Cd5HgSe5Te in P3m1 by GGA-PBEsol => cell length a 4.360 Å, unit cell dimension c 21.40 Å, mass density 6.060 g/cm3, nearest-neighbor distance averaged over all atoms 2.656 Å
BiSb3Se2Te4 in Imm2, 1 GPa by r²SCAN => cell length a 4.254 Å, cell parameter along the b axis 6.334 Å, unit cell dimension c 22.19 Å, mass density 6.902 g/cm3, nearest-neighbor distance averaged over all atoms 2.997 Å, minimum first-shell coordination distance d_min of Se 2.955 Å
TiSi in Cmmm by GGA-PBEsol => cell length a 3.631 Å, cell parameter along the b axis 4.101 Å, unit cell dimension c 3.787 Å, mass density 4.474 g/cm3, nearest-neighbor distance averaged over all atoms 2.623 Å, shortest Ti nearest-neighbor distance 2.623 Å [lab value: TiSi (Pnma): density = 4.21 g/cm³ (X-ray)]
Suzuki phase Li6MgF8 by GGA-PBEsol => cell length a 8.162 Å, mass density 2.662 g/cm3, nearest-neighbor distance averaged over all atoms 1.994 Å, minimum first-shell coordination distance d_min of F 1.941 Å, longest F bond length in the first coordination shell 2.043 Å
MnP-type NiGe by GGA-PBEsol => cell length a 5.298 Å, cell parameter along the b axis 3.460 Å, unit cell dimension c 5.726 Å, mass density 8.312 g/cm3, nearest-neighbor distance averaged over all atoms 2.324 Å, minimum first-shell coordination distance d_min of Ge 2.324 Å [lab value: a = 5.4, b = 3.45, c = 5.85 Å (powder, X-ray diffraction, on the paper's own axes)]
Sn3S4Se2 in P-3m1, -0.75% biaxial strain in the (0001) plane by PBE+D3(BJ) => cell length a 3.695 Å, unit cell dimension c 17.69 Å, mass density 5.098 g/cm3, nearest-neighbor distance averaged over all atoms 2.612 Å, minimum first-shell coordination distance d_min of S 2.589 Å, longest S bond length in the first coordination shell 2.592 Å
SnGeSi10 in Cm, (001) biaxial strain, ε = +2.4% by GGA-PBEsol => cell length a 17.50 Å, cell parameter along the b axis 4.010 Å, unit cell dimension c 7.764 Å, mass density 2.961 g/cm3, nearest-neighbor distance averaged over all atoms 2.396 Å, minimum first-shell coordination distance d_min of Si 2.351 Å
FeB-type ZrSi, (001) biaxial strain, ε = +1.5% by GGA-PBEsol => cell length a 7.049 Å, cell parameter along the b axis 3.828 Å, unit cell dimension c 5.239 Å, mass density 5.605 g/cm3, nearest-neighbor distance averaged over all atoms 2.605 Å, minimum first-shell coordination distance d_min of Si 2.481 Å [lab value: ZrSi (Pnma): a = 6.993, b = 3.784, c = 5.3 Å (powder, Debye-Scherrer XRD, on the paper's own axes); unstrained ZrSi (B27 orthorhombic, Pnma): density = 5.56 g/cm³]